Calculated properties

rev-vdW-DF2 run on t-Se finished: volume per atom = 25 Å3/atom; vs expt.: volume = 27.26 Å³/atom (diffraction)
GGA-PBEsol run on CdHgAsBr [R3m], -1.2% uniaxial strain along [0001] finished: average lateral strain = 0.254 %
LDA run on SnZnTe₂ [I4/mcm] finished: mean density of states in a window of roughly ±0.2 eV centred on EF = 0.456 states/eV per atom
GGA-PBEsol run on W₂PtNi [Pmmm], +1.5% biaxial strain in the (001) plane finished: calculated energy gap = 0.0 eV
GGA-PBEsol run on GeSiS4 [I-4], +2% biaxial strain in the (001) plane (remark: doubtful) finished: directionally averaged hole effective mass (harmonic mean) = 1.140 m₀
non-SCC DFTB (tight binding) run on C [Fd3̄m], -1% biaxial strain in the (111) plane (remark: without LO-TO splitting) finished: highest phonon wavenumber at q = 0 (without LO–TO splitting) = 1422 cm^-1; vs expt.: unstrained C (diamond, Fd-3m): highest zone-centre phonon = 1332 cm⁻¹ (single crystal, Raman)
PET-OMat-S+D3(BJ) (machine-learned potential) run on 1T-VCl2 [P-3m1] (remark: not the ground state) finished: volume per atom = 21 Å3/atom
GGA-PBEsol run on InGa₂As₃ [I4̄m2] (remark: without LO-TO splitting) finished: highest phonon wavenumber at q = 0 (without LO–TO splitting) = 250 cm^-1
GGA-PBEsol run on eta carbide (Fe₂C), +3% biaxial strain in the (100) plane finished: net magnetization = 1.1 μB per atom; vs expt.: unstrained Fe2C (ε): saturation moment per atom = 1.15 μB
PET-OMat-S (machine-learned potential) run on 2H-CuGaO₂ [P6₃/mmc] finished: volume per atom = 11 Å3/atom; vs expt.: CuGaO2 (R-3m): volume = 11.32 Å³/atom (diffraction)
GGA-PBE run on SrMgVO₄ [I4mm] finished: mean density of states in a window of roughly ±0.2 eV centred on EF = 0.331 states/eV per atom, DOS spin polarization near EF = 83.93 %, maximum local spin moment = 0.608 Bohr magnetons
GGA-PBE run on Sr₂OBr₂ [Cmmm] finished: volume per atom = 28 Å3/atom
PBE+U run on Sr₄Fe₉O₁₇ [C2] finished: unit cell dimension a = 10.79 Å, lattice parameter b = 6.183 Å, unit-cell edge length c = 11.82 Å, ∠(a, c) of the conventional cell = 98.60 °
PBE+D3(BJ) run on HfZrTiTe₆ [P3m1], +0.75% biaxial strain in the (0001) plane finished: unit cell dimension a = 3.844 Å, unit-cell edge length c = 19.38 Å, D_calc = 7.251 g/cm³, avg. NN distance rNN = 2.841 Å, shortest Hf nearest-neighbour distance = 2.864 Å, largest Hf–ligand distance in the first coordination shell = 2.864 Å
PET-OMat-S+D3(BJ) (machine-learned potential) run on YAlGa2N4 [I-4] finished: single-crystal elastic constant C44 = 80.00 GPa, Voigt-Reuss-Hill Poisson ratio ν_VRH = 0.332, speed of sound (longitudinal, polycrystalline) = 6.815 km s⁻¹, vt (polycrystal) = 3.417 km s⁻¹, Debye temperature ΘD from the average sound velocity = 489.9 K
r²SCAN run on ZrPtSi4 [Amm2] finished: mean density of states in a window of roughly ±0.2 eV centred on EF = 0.430 states/eV per atom
r2SCAN0 run on Tl₂CsScF₆ [I4/m], at 8 GPa finished: calculated energy gap = 5.8 eV
HSE06@PBE run on Y2TaNbO8 [C2], +2.4% uniaxial strain along [100] finished: calculated energy gap = 5.7 eV
rSCAN run on ordered In₀.₅Ga₁.₅O₃ [Cm] (remark: doubtful: it includes the strain energy of another functional's geometry) finished: ΔHf = -2.0 eV atom⁻¹
r²SCAN run on MgSiO₃ [R32] (remark: doubtful: it includes the strain energy of another functional's geometry) finished: ΔHf = -2.9 eV atom⁻¹; vs expt.: MgSiO3 (I): formation enthalpy = -3.2107 eV/atom (298.15 K, HF solution calorimetry)
SevenNet-l3i5 (machine-learned potential) run on Sr₂ZrRuO₆ [P4/mmm] finished: volume per atom = 14 Å3/atom
GGA-PBEsol run on Y₂BiO₂ [I4/mmm], +1.5% biaxial strain in the (001) plane, other dimensions held finished: avg. NN distance rNN = 2.492 Å, shortest Y nearest-neighbour distance = 2.223 Å, largest Y–ligand distance in the first coordination shell = 2.223 Å
optB88-vdW run on ordered W₀.₂₅Mo₀.₇₅Te₂ [Imm2] (remark: doubtful) finished: directionally averaged hole effective mass (harmonic mean) = 1.380 m₀
PBE+U run on RbLi₇Mn₂O₆ [C2/m] finished: net magnetization = 0.0 μB per atom
r2SCAN+D3(BJ) run on Li₃Al₂ [R3̄m], +1.2% biaxial strain in the (11-20) plane finished: calculated energy gap = 0.0 eV
LDA run on TiCoSi₄ [Amm2] finished: volume per atom = 13 Å3/atom
PBE+D3(BJ) run on Ge₅SiP₆ [Cm], +2.4% uniaxial strain along [100] finished: conduction-band effective mass = 0.31 m₀
GGA-PBEsol run on NaNbSe₂ [P6₃/mmc] finished: volume per atom = 20 Å3/atom; vs expt.: volume = 20.10 Å³/atom (diffraction)
HSE06@PBE run on InGa₂N₃ [P6₃mc], +3% uniaxial strain along [11-20] finished: calculated energy gap = 1.5 eV
GGA-PBE run on TaNb₃W₄Mo₄ [Cm], -1.5% uniaxial strain along [100] finished: calculated energy gap = 0.0 eV
r²SCAN run on Li₅AgO₂S [P4/mmm], +0.75% uniaxial strain along [100] (remark: doubtful) finished: conduction-band effective mass = 0.81 m₀
GGA-PBEsol run on ZrSSe, atomically thin sheet (remark: doubtful) finished: ionization energy = 5.7 eV